crystal  space group  functional  result  measured
orthorhombic ZrTiN  No. 31  GGA-PBE  enthalpy of formation -1.2 eV atom⁻¹  -
monoclinic Li2IrO3 (lithium iridate)  No. 12  r²SCAN  largest atomic spin magnetic moment 0.576 μ_B  Li2IrO3 (Fddd): ordered moment 0.47 μB (for Ir, for a moment that rotates on an ellipse, at 5.6 K, by neutron diffraction, on a powder)